Calculations on CuGdF6 (No. 166) with r2SCAN meta-GGA yield a largest spin moment on one atom of 6.761 μB.
Calculations on CoPb2TeO6 (No. 148) with HSE12s (remark: doubtful: the run may have ended in a false, metastable or unconverged electronic or spin state) yield a largest spin moment on one atom of 2.786 μB. In the lab, CoPb2TeO6 (monoclinic ordered double perovskite, P21/c) shows an ordered moment of 2.43 μB (for Co, 5 K, neutron powder diffraction).
With r2SCANh, we obtain for Gd6UO12 (R-3) a largest spin moment on one atom of 6.775 μB.
Calculations on Co2Li5S4Br (No. 44) with DFT (PBEsol) yield a largest spin moment on one atom of 1.405 μB.
With HSE06 hybrid DFT, we obtain for MnO (Cm) (at 4 GPa) a largest spin moment on one atom of 4.429 μB. In experiments on MnO (Fm-3m) at ambient pressure, the ordered moment is 4.892 μB (for Mn, bulk).
Calculations on AmOBr (P4/nmm) with optB86b-vdW+U yield a largest spin moment on one atom of 6.106 μB.
With HSE06+D3(BJ), we obtain for uranium nitride chloride (No. 129) a largest spin moment on one atom of 1.601 μB.
Calculations on Rb2CuCrI6 (P-3m1) with DFT (PBEsol) yield a largest spin moment on one atom of 2.975 μB.
With r2SCAN meta-GGA, we obtain for TbNaO2 (No. 166) a largest spin moment on one atom of 5.810 μB.
Calculations on BaMn2F6 (P-31m) (spins up-up-down) with PBEsol+SOC yield a largest spin moment on one atom of 4.548 μB, a largest orbital moment on one atom, in size of 0.000 μB and an energy relative to the parallel start of -0.130 meV per Mn atom.
With r2SCAN meta-GGA, we obtain for Ho2CN2O2 (No. 164) a largest spin moment on one atom of 3.930 μB.
With r2SCAN+rVV10, we obtain for Ga2Mn2S5 (No. 194) (remark: not the ground state) a largest spin moment on one atom of 4.426 μB.
With DFT (PBEsol), we obtain for CrNa3H6 (No. 12) (-1.5% biaxial strain in the (001) plane) a largest spin moment on one atom of 2.638 μB, a median energy of the optical transitions of 6.031 eV, an energy relative to the unstrained cell of 1.341 meV/atom and a mean in-plane stress, positive in tension of -1.005 GPa.
With HSE06 hybrid DFT, we obtain for CrPbF6 (No. 166) (remark: doubtful: the cells may be in different spin or electronic states, so their differences needn't come from the stated change) a largest spin moment on one atom of 2.027 μB.
Calculations on OsCs3O4 (No. 139) with PBEsol+SOC yield a largest spin moment on one atom of 0.547 μB and a largest orbital moment on one atom, in size of 0.321 μB.
Calculations on Ga2VO4 (No. 74) with r2SCAN meta-GGA (remark: doubtful: two programs disagree under PBEsol) yield a largest spin moment on one atom of 2.496 μB.
Calculations on Ta2FeKO6 (No. 225) with r2SCAN+SOC (remark: not the ground state) yield a largest spin moment on one atom of 3.157 μB and a largest orbital moment on one atom, in size of 0.077 μB.
Calculations on C10H24N2NiO6 (No. 5) (at 2 GPa) with HISS yield a largest spin moment on one atom of 1.759 μB.
Calculations on murdochite-type MnMg6O8 (-0.5% uniaxial strain along [001]) with PBE0-1/3 yield a largest spin moment on one atom of 3.040 μB.
Calculations on VOI (No. 13) with PBEsol+SOC yield a largest spin moment on one atom of 1.618 μB and a largest orbital moment on one atom, in size of 0.031 μB.
With HSEsol, we obtain for V2Si2O7 (No. 227) a largest spin moment on one atom of 1.899 μB.
Calculations on CrRbSe2 (No. 166) (spins parallel) with PBEsol+U yield a largest spin moment on one atom of 3.209 μB.
Calculations on Mn2GeBr6 (No. 12) with HSE06 hybrid DFT yield a largest spin moment on one atom of 4.563 μB.
With MVS, we obtain for USSe (No. 62) (+1.5% uniaxial strain along [100]) (remark: doubtful: the cells may be in different spin or electronic states, so their differences needn't come from the stated change) a largest spin moment on one atom of 2.048 μB.